Computed values

KCdAs in P4/nmm, tetragonal; r2SCAN + spin-orbit coupling; bandgap (r2SCAN, SOC included) 0.62 eV
Rb2K2ZnSb2 in R-3m; r2SCAN + spin-orbit coupling; bandgap (r2SCAN, SOC included) 1.28 eV
C10H18O10Sr in P-1, triclinic; r2SCAN + spin-orbit coupling; bandgap (r2SCAN, SOC included) 5.08 eV
MgTe in R-3m; r2SCAN + spin-orbit coupling; bandgap (r2SCAN, SOC included) 2.92 eV; vs lab value: MgTe (phase not stated): band gap 3.6 eV
BaUON2 in P4/mmm, tetragonal; r2SCAN + spin-orbit coupling; bandgap (r2SCAN, SOC included) 0.44 eV
alpha-NaAlO2; r2SCAN + spin-orbit coupling; bandgap (r2SCAN, SOC included) 5.90 eV
Ag2CdP2S6 in C2/c, monoclinic; r2SCAN + spin-orbit coupling; bandgap (r2SCAN, SOC included) 2.27 eV; vs lab value: band gap 2.49 eV (298 K, diffuse reflectance)
Y4Zr3O12 in P1, triclinic; r2SCAN + spin-orbit coupling; bandgap (r2SCAN, SOC included) 4.83 eV
AgPbAsS3 in P21/c; r2SCAN + spin-orbit coupling; bandgap (r2SCAN, SOC included) 1.37 eV
ZnPSeS2 in C2/m, monoclinic; r2SCAN + spin-orbit coupling; bandgap (r2SCAN, SOC included) 2.18 eV
TlGaI4 in P21/c; r2SCAN + spin-orbit coupling; bandgap (r2SCAN, SOC included) 2.63 eV
K3AuS2 in R-3c, rhombohedral; r2SCAN + spin-orbit coupling; bandgap (r2SCAN, SOC included) 2.86 eV
La3WO6(BO3) in P63, hexagonal; r2SCAN + spin-orbit coupling; bandgap (r2SCAN, SOC included) 3.75 eV
C6H9NO4 in P212121, orthorhombic; r2SCAN + spin-orbit coupling; bandgap (r2SCAN, SOC included) 4.85 eV
C17H13ClO2 in P21, monoclinic; r2SCAN + spin-orbit coupling; bandgap (r2SCAN, SOC included) 3.45 eV